Mn2FeSn in F-43m by HSE => net magnetization 2.84 Bohr magnetons per atom; vs observed: Mn2FeSn (alloy, P63/mmc): saturation moment per atom 1.045 μB (5 K, neutron powder diffraction)
GaH4InK2 in Amm2 by r2SCAN+D4 (remark: doubtful: it includes the strain energy of another functional's geometry) => formation energy from the elements -0.26 eV atom⁻¹
AlLa3Mg3Zn2 in P-62m by GGA-PBEsol => average DOS within approximately ±0.2 eV of the Fermi level 0.767 states/eV per atom, Voigt–Reuss–Hill shear modulus 23.47 GPa, Hill-averaged Young's modulus 60.49 GPa, second-order elastic constant C11 65.10 GPa, second-order elastic constant C12 35.04 GPa, second-order elastic constant C13 37.27 GPa
MoV5 in Cmmm by GGA-PBEsol => density ρ 7.288 g/cm3, mean NN distance 2.547 Å, a 4.216 Å, unit cell dimension b 12.67 Å, c 2.991 Å, mean bond length between the Mo site and its 14 nearest neighbours 2.773 Å
PdSb2 in Pnnm, uniaxial [010] strain of +2.4%, laterally clamped by PET-OMAD-S (machine-learned potential) => minimum optical phonon frequency ω_min at the Γ point (imaginary modes negative) 67.82 cm^-1
Ge2H6NaRb in Pm, at the lattice parameters of KNaGe2H6 by HSE => theoretical electronic band gap 2.93 eV
GaBiTe2 in C2/m by HISS => average volume per atom 31.1 Å3/atom
Au5Nb in Cmmm, uniaxially strained by -2.4% along [001] by r2SCAN+D3(BJ) => theoretical electronic band gap 0.00 eV
ScAu4Sn in P6/mmm by HSE => formation energy from the elements -0.37 eV atom⁻¹
L21 Ru2SnTi by r2SCAN+SOC (remark: doubtful: the gap is so narrow that the bands may be crossed or inverted) => theoretical electronic band gap 0.14 eV
CsRb2BiF6 in R3, +1% biaxial strain in the (0001) plane by r²SCAN => strain perpendicular to the (0001) plane -1.610 %
Hg4PbSeTe4 in R3m, at the lattice parameters of CdHg4SeTe4 by r²SCAN (remark: doubtful: the gap is so narrow that the bands may be crossed or inverted) => theoretical direct band gap 0.210 eV
Al5As2Sb3 in R3m, at the lattice parameters of Ga5As2Sb3 by HSE12s => theoretical electronic band gap 1.15 eV
CuIrSrZn in R3m by GGA-PBEsol => average DOS within approximately ±0.2 eV of the Fermi level 0.449 states/eV per atom, Fermi velocity averaged over the Fermi surface 4.785 10⁵ m/s
Al2Ir2La in I4/mmm by WC => average DOS within approximately ±0.2 eV of the Fermi level 0.514 states/eV per atom
Bi5Ga5InP in Pmm2 by GGA-PBEsol => θD from the mean sound velocity 178.5 K
CaFe2PSi in I4mm by HSE => average volume per atom 14.5 Å3/atom
BiF6Ga in R-3, under biaxial strain of -1% in the (11-20) plane by GGA-PBEsol => average volume per atom 15.0 Å3/atom
AsPPbZn in R3m, at the lattice parameters of ZnSnPAs by r²SCAN => average DOS within approximately ±0.2 eV of the Fermi level 0.052 states/eV per atom
GeO2 in Ama2 by PET-OMAD-S (machine-learned potential) (remark: without LO-TO splitting) => highest Γ-point phonon frequency 914 cm^-1; vs observed: GeO2 (rutile-type, P42/mnm): highest zone-centre phonon 873 cm⁻¹ (300 K, micro-Raman spectroscopy)
CuGaSnTe4 in I-4 by LDA => minimum optical phonon frequency ω_min at the Γ point (imaginary modes negative) 52.97 cm^-1
GeMg4O8Si in I-4 by r²SCAN => formation energy from the elements -2.75 eV atom⁻¹
Hg2Mg4SSe4Te in Cm by HSE12 => theoretical direct band gap 1.661 eV
AgBaBiSr in F-43m, P = 4 GPa by PBEsol+D3 (remark: without LO-TO splitting) => highest Γ-point phonon frequency 118 cm^-1
AuH2Li in R-3m by HSE => theoretical direct band gap 1.205 eV
AlIrMo6 in P4/mmm by SCAN => average DOS within approximately ±0.2 eV of the Fermi level 0.772 states/eV per atom
Al2GaInO6 in R3m by evGW@r2SCAN => theoretical electronic band gap 4.99 eV
Al2Ga2SeTe5 in Cm by DD-r2SCANH => theoretical electronic band gap 1.58 eV
Mg3SSe2 in Immm by LDA => average volume per atom 19.2 Å3/atom
Na2SnGeCl6 in R3 by EV93 (remark: doubtful) => average electron effective mass 0.93 m0
NbSe6Ta2W in R3 by GGA-PBEsol => formation energy from the elements -0.51 eV atom⁻¹
AlIr2Mo in P4/mmm, at the lattice parameters of MoNi2Al by SCAN+rVV10 => average DOS within approximately ±0.2 eV of the Fermi level 0.247 states/eV per atom, Fermi velocity averaged over the Fermi surface 8.119 10⁵ m/s